DFT (LDA) run on trigonal MgTe₃Zn₂ (space group P3m1), -1.6% (112̄0) biaxial strain finished: theoretical lowest direct bandgap = 1.198 eV
DFT-HSE06 run on tetragonal MoO₁₂Te₃ (space group P4), using the W₃MoO₁₂ cell parameters finished: theoretical lowest direct bandgap = 1.845 eV
DFT-HSE06 run on MoTe2, sheet, -1% biaxial strain in its plane finished: theoretical lowest direct bandgap = 1.855 eV
GW (G₀W₀@PBE) run on orthorhombic O₃SrTi (space group Amm2) finished: theoretical lowest direct bandgap = 3.809 eV [experiment: O3SrTi (cubic perovskite): smallest direct gap = 3.75 eV (298 K, Gamma-Gamma)]
HSE06@PBE run on monoclinic ordered Mg₀.₅Zn₀.₅O (space group Cm), +2.4% strain along [010], no Poisson relaxation finished: theoretical lowest direct bandgap = 3.586 eV [experiment: Mg0.5Zn0.5O (alloy, P63mc): band gap = 4.5 eV (film)]
DFT-PBEsol run on rhombohedral ordered In₀.₅Ga₀.₅N (space group R3̄m), at p = 8 GPa finished: theoretical lowest direct bandgap = 0.794 eV [experiment: In0.5Ga0.5N (alloy, wurtzite, P63mc): band gap = 1.75 eV (film, 295 K, optical absorption)]
HSEsol run on tetragonal Ga₂N₅SbSc₂ (space group I4̄m2) finished: theoretical lowest direct bandgap = 1.211 eV
PBE0@PBE run on monoclinic AlGaIn₂N₄ (space group Cm) finished: theoretical lowest direct bandgap = 2.337 eV
DFT-PBEsol run on AlN, +2% strain along [0001], no Poisson relaxation finished: theoretical lowest direct bandgap = 4.000 eV [experiment: unstrained AlN (P63mc): band gap = 6.0 eV (direct)]
HSE06@PBE run on trigonal C₄HfSi₃ (space group P3m1), at p = 5 GPa finished: theoretical lowest direct bandgap = 2.113 eV
HSE06@PBE run on AsN (space group Cmc21) finished: theoretical lowest direct bandgap = 2.609 eV
HSE03 run on InTe, two-dimensional crystal finished: theoretical lowest direct bandgap = 1.882 eV
GLLB-SC run on BiCl₄Li, two-dimensional crystal, biaxial strain ε_∥ = +1.5% finished: theoretical lowest direct bandgap = 5.195 eV
DFT-PBE run on monoclinic O₂Zr, uniaxially strained by +2% along [001] finished: theoretical lowest direct bandgap = 3.681 eV [experiment: unstrained O2Zr (monoclinic, P21/c): smallest direct gap = 5.3 eV (electron energy loss spectroscopy)]
HSE06@PBE run on orthorhombic CdClHgP (space group Pmm2), -1.2% (010) biaxial strain finished: theoretical lowest direct bandgap = 1.893 eV
DFT-PBEsol run on ZrMoO5 (space group Pm), +2% biaxial strain in the (010) plane finished: theoretical lowest direct bandgap = 1.555 eV
GLLB-SC run on AlB3N4 (space group Pmm2), at 1 GPa finished: theoretical lowest direct bandgap = 5.123 eV
revPBE run on Sc3AlN4 (space group R-3m) finished: theoretical lowest direct bandgap = 1.556 eV
HSE06@PBE run on Ga2AlP3 (space group P3m1) finished: theoretical lowest direct bandgap = 2.823 eV
HSE06@PBE run on GaS, two-dimensional crystal finished: theoretical lowest direct bandgap = 3.410 eV
DFT-r2SCAN run on monoclinic Ge₄HfO₈Sn (space group P2/m) finished: theoretical lowest direct bandgap = 1.887 eV
DFT (LDA) run on trigonal Ba₃O₉SrTa₂ (space group P3̄m1) finished: theoretical lowest direct bandgap = 3.517 eV
DFT-HSE06 run on Cu2GaAlO4 (space group P-3m1) finished: theoretical lowest direct bandgap = 3.982 eV
DFT-HSE06 run on trigonal Al₂GaInSb₄ (space group P3m1), -1% (0001) biaxial strain finished: theoretical lowest direct bandgap = 0.624 eV
GW (G₀W₀@PBEsol) run on orthorhombic Al₂InP₃ (space group Pmm2) finished: theoretical lowest direct bandgap = 2.146 eV
GW (G₀W₀@PBE) run on perovskite-type NbO₃Rb (space group Amm2), +2% (001) biaxial strain finished: theoretical lowest direct bandgap = 4.308 eV
DFT-PBE run on trigonal Al₃As₂Sb (space group P3m1), -4.5% (112̄0) biaxial strain (remark: doubtful: the gap is so narrow that the bands may be crossed or inverted) finished: theoretical lowest direct bandgap = 0.504 eV
DFT-PBE run on trigonal Bi₂Mg₂Yb (space group P3̄m1), +1.2% (0001) biaxial strain (remark: 4f levels left out) finished: theoretical lowest direct bandgap = 0.222 eV [experiment: unstrained Bi2Mg2Yb (P-3m1): band gap = 0.3 eV (powder, thermal gap from Arrhenius fit of intrinsic resistivity)]
rev-vdW-DF2 run on monoclinic Ge₃S₂Se₂Sn (space group Pm) finished: theoretical lowest direct bandgap = 1.006 eV
PBEsol+D3 run on Sn2GeSiO8 (space group I-4), +0.75% biaxial strain in the (100) plane finished: theoretical lowest direct bandgap = 1.341 eV
revPBE+D3(BJ) run on trigonal Al₂As₃In (space group P3m1), -1% (0001) biaxial strain finished: theoretical lowest direct bandgap = 1.062 eV
HSE06@PBE run on monoclinic MoS₃Se₃W₂ (space group Cm) finished: theoretical lowest direct bandgap = 2.135 eV